DFT results

AuBe5-type ZrNi₅ (-0.8% (111) biaxial strain) was studied in PBE, where its calculated band gap equals 0.00 eV. Experimentally, unstrained ZrNi5 (AuBe5 type, F-43m) has a band gap of 0 eV (a metal, no gap).
PbCdS2 (I4/mcm) was studied in r²SCAN+rVV10, where its calculated smallest direct gap equals 0.314 eV.
ordered W₀.₅Mo₀.₅N (P6₃/mmc, hexagonal) (+1.6% (0001) biaxial strain) was studied in rSCAN, where its density of states within about 0.2 eV of the Fermi level equals 0.352 states/eV per atom.
Li2TaNbS6 (R3) was studied in PBE, where its volume equals 20.0 Å³ per atom.
Within PBEsol, TiWCN (R3m, rhombohedral) is found to have a formation energy of -0.85 eV per atom.
BiTaSe₄ (P6̄m2, hexagonal) (ε_biax = +1.5% in the (0001) plane, all other strains zero) was studied in PBE+D3(BJ), where its density of states within about 0.2 eV of the Fermi level equals 0.761 states/eV per atom, its energy relative to the unstrained cell equals 4.217 meV/atom and its mean in-plane stress, positive in tension equals 1.950 GPa.
MgCeRu2O6 (R32) (at 2 GPa) was studied in PBEsol, where its volume equals 10.8 Å³ per atom.
β-AuCd was studied in r²SCAN+rVV10, where its volume equals 18.7 Å³ per atom. Experiment gives it a volume of 18.30 Å³/atom (diffraction).
Sn₂NS (P4/mmm, tetragonal) was studied in LDA, where its density of states within about 0.2 eV of the Fermi level equals 0.632 states/eV per atom.
B₆N₅P (R32, rhombohedral) was studied in GFN1-xTB (tight binding), where its lowest optical phonon at the zone centre (negative if imaginary) equals -236.2 cm⁻¹.
Within PBE, Al4Cr3Sn6 (Ama2) is found to have a formation energy of 0.14 eV per atom.
YGa₂N₃ (C2/c, monoclinic) was studied in mBJ, where its electron effective mass equals 0.24 electron masses.
ordered AlAs₀.₆Sb₀.₄ (R3m, rhombohedral) was studied in MACE-MPA-0+D3(BJ) (machine-learned potential) (remark: without LO-TO splitting), where its highest zone-center phonon equals 361 cm⁻¹.
Within CHGNet 0.3.0 (machine-learned potential), NiSc₂SnO₆ (P6̄m2, hexagonal) is found to have a volume of 12.4 Å³ per atom.
Within LDA, ScInO₃ (R3c, rhombohedral) is found to have a calculated band gap of 2.85 eV.
Mg₂AsI (P3m1, trigonal) was studied in PW91, where its calculated band gap equals 1.51 eV.